half-Heusler TiCoSb: theory against experiment

### Lattice constant a
| source | value | notes |
|---|---|---|
| DFT (PBE) | 5.89 Å | calculated |
| r2SCAN+D3 | 5.821 Å | calculated |
| MS2 | 5.834 Å | calculated |
| HSEsol | 5.768 Å | calculated |
| PBE0 | 5.814 Å | calculated |
| r2SCAN0 | 5.943 Å | calculated |
| BLYP | 5.979 Å | calculated |
| DFT (PBEsol) | 5.817 Å | calculated |
| DFT-LDA | 5.765 Å | calculated |
| rVV10 | 5.928 Å | calculated |
| revPBE | 5.924 Å | calculated |
| HSE06 hybrid DFT | 5.815 Å | calculated |
| r2SCAN+rVV10 | 5.836 Å | calculated |
| r2SCAN meta-GGA | 5.853 Å | calculated |
| expt. | 5.883 Å | C1b half-Heusler, X-ray powder diffraction |

### Highest zone-center phonon (calculated without LO-TO splitting)
| source | value | notes |
|---|---|---|
| MACE-MPA-0 (machine-learned potential) | 231.9 cm⁻¹ | calculated |
| DFT (PBEsol) | 264 cm⁻¹ | calculated |
| r2SCAN meta-GGA | 261.1 cm⁻¹ | calculated |
| PET-OMAD-S (machine-learned potential) | 248.5 cm⁻¹ | calculated |
| DFT (PBE) | 251.2 cm⁻¹ | calculated |
| rev-vdW-DF2 | 252.7 cm⁻¹ | calculated |
| LDA+U+SOC | 265.9 cm⁻¹ | calculated |
| expt. | 264 cm⁻¹ | half-Heusler, 300 K, Raman spectroscopy |

### Lattice thermal conductivity at 300 K
| source | value | notes |
|---|---|---|
| DFT (PBEsol) | 24.55 W/(m K) | calculated |
| Boltzmann equation in the hybrid HSE06, by the Boltzmann equation in HSE06 | 26.87 W/(m K) | calculated |
| Boltzmann equation in PET-MAD (on a structure that the potential relaxed and DFT didn't), by the Boltzmann equation in a learned potential | 25.4 W/(m K) | calculated |
| PET-OMat-S+D3(BJ) (machine-learned potential) | 26.6 W/(m K) | calculated |
| PET-MAD-S 1.6 (machine-learned potential) | 25.23 W/(m K) | calculated |
| r2SCAN meta-GGA | 24.72 W/(m K) | calculated |
| PET-OMAD-S (machine-learned potential) | 18.43 W/(m K) | calculated |
| Boltzmann equation in r2SCAN | 24.97 W/(m K) | calculated |
| expt. | 12 W/(m K) | thermal conductivity, 300 K |